Computed values

crystal  space group  case  experimental value  functional  remark  result
BSi2Ti6  P-62m, No. 189  -  -  PW91  -  DOS within ~0.2 eV of EF 0.672 states/eV per atom
PbSnSSe  Pmm2  -2.25% biaxial strain in the (001) plane, other dimensions held  -  PET-OMat-S (machine-learned potential)  -  lowest zone-centre optic mode frequency (negative when imaginary) 42.10 cm^-1
Fe2PdPt  P4mm, No. 99  -  -  r2SCAN meta-GGA  -  DOS within ~0.2 eV of EF 0.539 states/eV per atom; avg. Fermi velocity vF 4.667 10⁵ m/s; DOS spin polarization near EF -42.99 %; maximum spin magnetic moment on a single atom 3.154 μB
O9Ta2Te2  Fdd2, No. 43  -  -  r2SCAN meta-GGA  -  theoretical bandgap energy 3.16 eV
GeGaSbTe4  -  sheet, +1.2% biaxial strain in its plane  -  RPBE+SOC  doubtful  CBM depth below vacuum 4.85 eV
titanium dioxide (TiO2)  P3_221, No. 154  -1.2% (11-20) biaxial strain  unstrained TiO2 (P42/mnm): volume 10.41 Å³/atom (diffraction)  GGA-PBEsol  -  volume 19.1 Å^3/atom
cubic cesium hexafluoroaluminate  -  under uniaxial strain of +1% in the [111] direction  unstrained Cs3AlF6 (Fm-3m): a = 9.323 Å (diffraction)  GGA-PBEsol  -  lattice parameter along the a axis 9.222 Å; ρ 4.571 g/cc; mean nearest-neighbor separation 2.212 Å; minimum first-shell distance around Cs 2.784 Å; maximum first-shell Cs–neighbour separation r_max 3.355 Å; ⟨ε⊥⟩ -0.453 %
AuBr2Cu  P3m1, No. 156  -  -  PET-OMat-S (machine-learned potential)  -  volume 26.2 Å^3/atom